Calculated properties

According to PBEsol, Co1 Ni6 Pt1 (P4/mmm, tetragonal) has a magnetic moment of 0.8 μB/atom.
According to GW (G0W0@PBE), Sc2O3 (R3m) has a calculated band gap of 4.9 eV. In the lab, Sc2O3 (Ia-3) shows a band gap of 5.7 eV.
At the PBE level, Br1 Cl1 Zr1 (P4/nmm, tetragonal) shows a lowest optical phonon at the zone centre (negative if imaginary) of -117.5 cm⁻¹.
According to PBEsol, Co1 O4 Sr1 Y1 (Cmcm, orthorhombic) (Amm2-type order, 78% pairs of dissimilar atoms) has a volume of 12 Å³/atom.
According to PBE+D3(BJ), As1 B3 Ga1 N3 (Pmm2, orthorhombic) has a volume of 12 Å³/atom.
According to PBE, ordered Mg₀.₂₅Zn₀.₇₅S (Cm, monoclinic) has a calculated band gap of 2.3 eV. When Mg0.25Zn0.75S (alloy, P63mc) is measured, the band gap is 3.95 eV (film, 300 K, optical transmission).
At the LDA level, a two-dimensional structure of ordered In₀.₇₅Ga₀.₂₅Te (remark: doubtful) shows an ionization potential of 5.6 eV.
At the PBEsol level, Au2 In1 Sb1 Sn2 (P4̄m2, tetragonal) shows a formation energy of -0.1 eV/atom.
At the PBEsol level, Al1 Nb2 O8 Sc1 (C222, orthorhombic) (biaxial ε_∥ = +2.4%, (010) plane) (remark: doubtful) shows an electron effective mass of 0.48 m_e.
According to PBE, ordered Sc₀.₂₅In₀.₇₅N (Pm3̄m, cubic) (biaxial ε_∥ = -1.5%, (001) plane) has a lowest optical phonon at the zone centre (negative if imaginary) of 105.5 cm⁻¹.
At the LDA level, CdI2-type PdTe₂ shows a calculated band gap of 0.0 eV. Measurements on it find a band gap of 0 eV (a metal, no gap).
According to PBE, Mn3 O6 Se1 (R3̄, rhombohedral) has a magnetic moment of 1.3 μB/atom.
According to SevenNet-l3i5+D3(BJ) (machine-learned potential), GeSi2O6 (C2) has a volume of 13 Å³/atom.
According to r2SCAN, Al1 Ir2 Ti1 (P4/mmm, tetragonal) has an elastic constant C13 of 174.7 GPa, an elastic constant C33 of 376.0 GPa, an elastic constant C44 of 112.0 GPa, a Poisson's ratio (Hill average) of 0.291, a longitudinal speed of sound in a polycrystal of 5.523 km/s and a transverse speed of sound in a polycrystal of 2.997 km/s.
According to PBEsol, rutile MgF₂ (P4₂/mnm, tetragonal) ((001) biaxial strain, ε_∥ = -3.6%, ε_⊥ = 0) has a static dielectric constant of 5. Experiment gives unstrained MgF2 (P42/mnm) a static permittivity of 5.5.
At the PBE level, Br1 F2 Tl3 (P6̄m2, hexagonal) shows a hole mass (harmonic mean over directions) of 0.407 m_e.
At the PBEsol level, Al3 As1 P2 (P3m1, trigonal) shows a calculated smallest direct gap of 2.346 eV.
According to PBEsol, elpasolite Rb₂KVF₆ (uniaxial ε_[111] = -3.6%, ε_⊥ = 0) has a magnetic moment of 0.2 μB/atom.
According to PW91, Y3CdAlS7 (P63) has a calculated band gap of 2.2 eV.
According to PBEsol, wolframite-type MgWO₄ (P2/c, monoclinic) (biaxial ε_∥ = -2%, (010) plane) has a volume of 11 Å³/atom. Experiment gives unstrained MgWO4 (P2/c) a volume of 11.00 Å³/atom (diffraction).
At the LAK level, a two-dimensional structure of Br3 V1 (under an in-plane biaxial strain of +0.5%) shows a largest spin moment on one atom of 1.883 μB.
At the PBEsol level, La2 O6 Pb1 Zr1 (R3̄, rhombohedral) shows a lowest optical phonon at the zone centre (negative if imaginary) of 76.50 cm⁻¹, a mean electronic relative permittivity of 5.321, a long-wavelength refractive index (mean over directions) of 2.307 and a birefringence (extraordinary less ordinary index) of -0.117.
At the PET-OMat-S+D3(BJ) (machine-learned potential) level, a two-dimensional structure of Pt1 S2 Se2 Zr1 (uniaxial strain of +1.5% in the sheet plane, transverse to the shortest primitive vector) shows an energy relative to the unstrained cell of 1.107 meV/atom and a uniaxial stress, positive in tension of 0.704 N/m.
At the PET-OMAD-S+D3(BJ) (machine-learned potential) level, As2 Se1 Te2 (R3̄m, rhombohedral) (remark: without LO-TO splitting) shows a highest zone-center phonon of 213 cm-1.